| crystal | symmetry | case | measured | method | remark | result |
|---|---|---|---|---|---|---|
| Ta$_2$Nb$_4$Se$_{15}$ | No. 8 | - | - | HSE06@PBE | - | theoretical lowest direct band-gap energy E$_{dir}$ 1.008 eV |
| SnSi$_2$C$_3$ | No. 44 | - | - | GGA-PBEsol | - | CBM effective mass 0.29 m0 |
| Sr3CaMn2O8 | P4mm | - | - | r²SCAN | - | magnetization M 0.00 μB/atom |
| Li$_2$CaTa$_2$O$_7$ | No. 139 | at the lattice parameters of Li$_2$SrTa$_2$O$_7$ | - | GGA-PBEsol | - | CBM effective mass 0.42 m0 |
| Mg$_3$SeTe$_2$ | No. 156 | (0001)-plane biaxial strain: +1% | - | GW (G0W0@PBE) | - | theoretical bandgap 3.11 eV |
| Mn5Co3N2 | Pmm2 | - | - | DFT-LDA | doubtful | density of electronic states g(E) within roughly 0.2 eV on either side of the Fermi level 0.811 states/eV per atom; spin polarization near E$_F$ 30.36 %; max. atomic spin moment m$_s$ 2.613 Bohr magnetons |
| ZnSO4 | F-43m | at 6 GPa | - | GGA-PBEsol | - | lowest optical-branch frequency at the BZ center (negative for an imaginary mode) -177.8 cm-1 |
| BaGeF6 | R-3m | - | - | MACE-MPA-0 (machine-learned potential) | without LO-TO splitting | highest Γ-point phonon frequency 584 cm-1 |
| Al7GaN4P4 | Pm | +1.5% shear strain between [010] and [001] | - | PET-OMat-S+D3(BJ) (machine-learned potential) | - | strain energy per atom 0.620 meV atom⁻¹; σ$_{shear}$ 0.883 GPa |
| Hg$_2$STe | No. 160 | uniaxial strain ∥ [11-20]: +1.5%, transverse dimensions constant | - | GGA-PBEsol | - | theoretical bandgap 0.00 eV |
| MnSnBi | No. 69 | (010)-plane biaxial strain: -0.75% | - | DFT-LDA | - | volume per atom 20.8 Å3/atom |
| cubic GaN | - | at 1.5 GPa | GaN (P63mc) at ambient pressure: volume = 11.52 Å³/atom (diffraction) | Stillinger-Weber (force field) | - | volume per atom 11.4 Å3/atom |
| AgSe$_3$ | No. 123 | - | - | PBE+D3(BJ) | - | volume per atom 21.5 Å3/atom |
| Hf$_2$ZrTiO$_8$ | No. 115 | at 1.5 GPa | - | r2SCANh | - | theoretical bandgap 3.54 eV |
| Ga$_2$AlBSb$_4$ | No. 8 | - | - | MACE-MPA-0 (machine-learned potential) | - | E$_f$ 0.06 eV atom⁻¹ |
| fcc Mo | - | - | Mo (bc cubic, Im-3m): density = 10.2 g/cm³ (293 K) | GGA-PBE | - | volumetric mass density 9.924 g/cm^3; average nearest-neighbor distance 2.832 angstrom; lattice parameter a 4.005 angstrom; mean Mo-site bond distance (CN = 12) 2.832 angstrom |
| GaAlNP | Pmc21 | - | - | MACE-MPA-0 (machine-learned potential) | - | E$_f$ -0.61 eV atom⁻¹ |
| EuIn$_2$Si$_2$ | No. 99 | +2.4% [001] uniaxial strain | - | PW91 | - | max. atomic spin moment m$_s$ 7.021 Bohr magnetons |
| B$_3$NP$_2$ | No. 156 | - | - | HSE | - | theoretical lowest direct band-gap energy E$_{dir}$ 1.443 eV |
| K$_2$Fe$_3$ZrF$_{12}$ | No. 166 | - | - | r²SCAN | - | magnetization M 0.22 μB/atom |
| NiCu | No. 187 | - | - | vdW-DF-C09 | doubtful: it includes the strain energy of another functional's geometry | E$_f$ 0.03 eV atom⁻¹ |
| Ge2ZrTiO6 | R3m | -1.2% uniaxial strain along [0001] | - | HSE | - | theoretical lowest direct band-gap energy E$_{dir}$ 3.794 eV |
| Sc2Y3AlN6 | P2/m | - | - | GGA-PBE | doubtful: the gap is so narrow that the bands may be inverted | m$_h$* (harmonic average over directions) 0.378 m0 |
| CuHgO$_2$ | No. 156 | - | - | MACE-MPA-0 (machine-learned potential) | - | elastic stiffness coefficient c$_{11}$ 82.35 GPa; elastic stiffness coefficient c$_{12}$ 81.90 GPa; elastic stiffness coefficient c$_{13}$ 59.98 GPa; elastic stiffness coefficient c$_{33}$ 171.0 GPa; elastic stiffness coefficient c$_{44}$ -70.18 GPa |